formula & symmetry & case & functional & remark & result & experimental value \\
\hline
SnCdSe₂ (tin cadmium selenide) & P3m1 & - & HSE06 & - & computed E_gap 1.21 eV & - \\
dicopper oxide & Pn3̄m & - & PBEsol & - & second-order elastic constant C44 4.70 GPa; Poisson's ratio (Voigt–Reuss–Hill average) 0.479; longitudinal wave velocity of the polycrystalline aggregate 4.686 km s⁻¹; polycrystalline transverse sound velocity 0.950 km s⁻¹; Debye temperature from elastic wave velocities 138.8 K & C44 10.9 GPa (cubic), Poisson's ratio 0.454 (single crystal, ultrasonic), longitudinal speed of sound 4.5 km/s (single crystal), Debye temperature 181 K (from elastic constants) \\
PbSiCl₆ & C2 & +2.4% uniaxial strain along [100], other dimensions held & PBE+D3(BJ) & - & CBM effective mass 1.79 m_0 & - \\
cubic cadmium(II) telluride & - & - & PBE & - & volume 36.3 Å^3/atom & volume 34.01 Å³/atom (diffraction) \\
BaTiO3 & Amm2 & +3% biaxial strain in the (001) plane, other dimensions held & LDA & - & computed E_g (direct) 2.492 eV & unstrained BaTiO3 (P4mm): smallest direct gap 3.05 eV (298 K, optical absorption) \\
La₂RuAlO₆ (lanthanum ruthenium aluminum oxide) & Fm3̄m & - & LAK & - & density of states within about 0.2 eV of the Fermi energy 0.337 states/eV per atom; spin polarisation near the Fermi level -99.82 %; largest local magnetic moment (spin contribution) 0.734 Bohr magnetons & - \\
CuBiSe₂ (copper bismuth selenide) & Pmmn & +2.4% biaxial strain in the (010) plane, other dimensions held & PBE+D3(BJ) & - & density of states within about 0.2 eV of the Fermi energy 0.269 states/eV per atom; energy relative to the unstrained structure 10.78 meV atom⁻¹ & - \\
NaAgNb2O6 & R3 & - & WC & - & formation enthalpy -2.28 eV/atom & - \\
NbReS2Se2 & P3m1 & - & PET-OMat-S (machine-learned potential) & doubtful: it includes the strain energy of another functional's geometry & formation enthalpy -0.54 eV/atom & - \\
Pt-Cu compound PtCu & C2/m & C2/m order & PBEsol & - & density of states within about 0.4 eV of the Fermi energy 0.658 states/eV per atom; ħω_p (directional average) 4.827 eV; product of resistivity and electron mean free path, averaged over directions 11.18 10⁻¹⁶ Ω m²; energy relative to the ordered R3̄m structure 51.45 meV atom⁻¹ & - \\
Ag-Cu-Ni-Sn compound Ag₂Cu₃NiSn₂ & Amm2 & +2% biaxial strain in the (001) plane & CHGNet 0.3.0 (machine-learned potential) & - & volume 16.1 Å^3/atom & - \\
zinc gallium sulfide & P4̄2m & - & PBEsol & - & minimum optical phonon frequency ω_min at the Γ point (imaginary modes negative) 97.51 cm-1; mean high-frequency relative permittivity 6.307; static refractive index n(0) averaged over directions 2.511; Δn (n_e − n_o) -0.016 & - \\
Mo₄Mn₂TlO₁₇ (molybdenum manganese thallium oxide) & P3̄m1 & - & r2SCAN & - & largest local magnetic moment (spin contribution) 2.590 Bohr magnetons & - \\
GeSb₂SeTe₃ & - & sheet, +2.4% uniaxial strain in its plane, at right angles to a shortest lattice vector & PBE & doubtful & ionization potential 5.81 eV & - \\
CdZnS₂ (cadmium zinc sulfide) & P3m1 & -1.2% uniaxial strain along [0001] & PBE & - & energy relative to the unstrained structure 1.019 meV atom⁻¹; uniaxial normal stress (compression negative) -1.094 GPa & - \\
Mn₂Ba₂Sb₂O & P6₃/mmc & - & PBE & - & volume 28.0 Å^3/atom & volume 27.50 Å³/atom (diffraction) \\